First-principles data

At the DFT (LDA) level, β-Ag2Se (remark: doubtful: it includes the strain energy of another functional's geometry) shows a formation energy per atom of -0.03 eV atom⁻¹. When it is measured, the formation enthalpy is -38 kJ/mol (298 K).
According to DFT-PBE, Ag substituting for Mg (site 2 of 2) in Mg4GeSiO8 (P3m1) (25% Ag) has a net spin magnetization integrated over the cell of 1 μB and a highest spin moment of any atom of 0.436 μB.
At the PET-MAD-S 1.6+D3(BJ) (machine-learned potential) level, YGa2AlN4 (Pm) shows a K0 of 161 GPa.
At the DFT (LDA) level, a freestanding sheet of WTe2 shows a VBM depth below vacuum of 4.98 eV.
At the PBE0@PBE level, the (10-10) face of wurtzite AlP (P63mc) (slab thickness = 10.1 Å) shows a computed bandgap of 3.26 eV. Experimentally, bulk AlP (F-43m) has a band gap of 2.45 eV (300 K, indirect absorption edge).
According to DFT (LDA), a freestanding sheet of Ga2Te2ClI (P2/m) (4-layer-thick film) has a directional harmonic mean hole mass ⟨1/mh*⟩⁻¹ of 0.424 m_0.
According to r²SCAN+D3(BJ), a sheet of CdI2-type MgI2 (P-3m1) (3 layers) has a VBM depth below vacuum of 6.72 eV.
At the DFT-r2SCAN level, SnGe7Si4 (P3m1) shows a formation energy per atom of 0.07 eV atom⁻¹.
At the SCAN level, Zn2SeTe (P3m1) (remark: doubtful: it includes the strain energy of another functional's geometry) shows a formation energy per atom of -0.59 eV atom⁻¹.
According to DFT-r2SCAN, ruthenium-site silver (site 1 of 2) in WMoRu6 (P-6m2) (doped with 5.56% silver) has a cell length a of 5.486 angstrom, a unit-cell parameter c of 4.354 angstrom, an average nearest-neighbor distance at the 12-coordinate dopant site of 2.757 angstrom and a relative change in mean atomic volume of 0.765 %.
At the r²SCAN+rVV10 level, TiMoS4 (Cm) (remark: doubtful: it includes the strain energy of another functional's geometry) shows a formation energy per atom of -1.14 eV atom⁻¹.
At the DFT-PBE level, the (10-10) surface of CaGa2 (P63/mmc) (3.9 Å film) shows an avg. NN distance rNN of 2.708 angstrom, a z_max − z_min of the slab's atomic positions of 2.159 angstrom and a min. internuclear distance of 2.455 angstrom.
At the DFT (LDA) level, cobalt-site nickel in FeCo2Pt (C2/m) (doped with 8.33% nickel) shows a cell length a of 8.323 angstrom, a length of lattice vector b of 2.581 angstrom, a unit-cell parameter c of 4.397 angstrom, an average nearest-neighbor distance at the 12-coordinate dopant site of 2.545 angstrom and a relative change in mean atomic volume of -0.039 %.
According to PBE+D3, B substituting for C (site 4 of 6) in SnSi5C6 (Cm) (1 in 12) has a ΔE_sub of 1.57 eV.
At the HSE06+D3(BJ) level, a neutral arsenic self-interstitial in CuPt-ordered GaAlAs2 (simulation box of 28 atoms) shows a computed HOMO-LUMO gap of 0.655 eV, a net spin magnetization integrated over the cell of 1 μB and a highest spin moment of any atom of 0.172 μB.
According to DFT-r2SCAN, a neutral Al-on-In antisite in In2GaAlO6 (P-6m2) (30-atom cell, from the pure elements) (remark: doubtful: it includes the strain energy of another functional's geometry) has an E_f of -2.55 eV.
According to r²SCAN+rVV10, Fe substituting for Mo (site 1 of 2) in Mo2V2SeTe7 (P3m1) (25% Fe) has a cell length a of 3.555 angstrom, a unit-cell parameter c of 27.43 angstrom, an average nearest-neighbor distance at the 6-coordinate dopant site of 2.614 angstrom and a relative change in mean atomic volume of -0.555 %.
At the r²SCAN+D3(BJ)-ATM level, a freestanding sheet of ZrS3 shows an average electron effective mass of 0.55 m_0.
At the PBE+D3(BJ) level, a freestanding sheet of MoSeTe (P63mc) (1 ML) shows a computed bandgap of 1.36 eV.
According to DFT (LDA), Ge2CSi3N8 (Pm) has a formation energy per atom of -0.76 eV atom⁻¹.
According to DFT-PBEsol, GaAl3PSbAs2 (Pm) has a cell volume per atom of 23.7 Å3/atom.
According to DFT-PBE, gallium-site cadmium (site 2 of 2) in BaGa2 (P4/nmm) (1 of 16 replaced) has an average DOS within approximately ±0.4 eV of the Fermi level of 0.334 states/eV per atom.
According to DFT-HSE06, Sr2Pb2Bi2AsCl3 (Cm) has a computed bandgap of 0.38 eV.
According to DFT-r2SCAN, the (001) face of lautite (CuAsS) (slab thickness = 5.4 Å) has a specific surface energy of 0.94 J/m².
According to DFT-PBEsol, full-Heusler Ni2MnSn has a cell volume per atom of 13.2 Å3/atom. Experimentally, it has a volume of 13.85 Å³/atom (diffraction).
At the DFT-PBEsol level, the (010) face of HfTiSe4 (Pc) (slab thickness = 19.4 Å) shows an avg. NN distance rNN of 2.562 angstrom, a z_max − z_min of the slab's atomic positions of 18.90 angstrom and a min. internuclear distance of 2.456 angstrom.
According to PBE+D3, a neutral carbon monovacancy (site 3 of 5) in SnSi4C5 (P3m1) (30-atom cell, μi = μi(pure element)) (remark: doubtful: it includes the strain energy of another functional's geometry) has an E_f of 0.03 eV.
According to PBE+D3(BJ), a neutral molybdenum-on-tantalum antisite defect in TaMoS2Se2 (P3m1) ((0001)-oriented, in-plane biaxial strain of -1.5%, supercell size 24 atoms) has an average outward displacement of the defect's nearest neighbors of -0.028 angstrom and a largest displacement of a host atom of 0.031 angstrom.
According to DFT-r2SCAN, La2Ni2Ga3Al (Cmmm) (remark: doubtful: it includes the strain energy of another functional's geometry) has a formation energy per atom of -0.66 eV atom⁻¹.
At the DFT-PBE level, the (100) surface of rutile VO2 (P42/mnm) (6.9 Å film) shows a specific surface energy of 0.54 J/m².
According to DFT-r2SCAN, a neutral Cs vacancy in Cs2MnF6 (Fm-3m) (36-atom cell) has a net spin magnetization integrated over the cell of 11 μB and a highest spin moment of any atom of 2.614 μB.
At the WC level, oxygen-site nitrogen (next to 2 Ru and 1 Ti) in TiRuO4 (Cmmm) (doped with 25% nitrogen) shows an average DOS within approximately ±0.4 eV of the Fermi level of 0.267 states/eV per atom.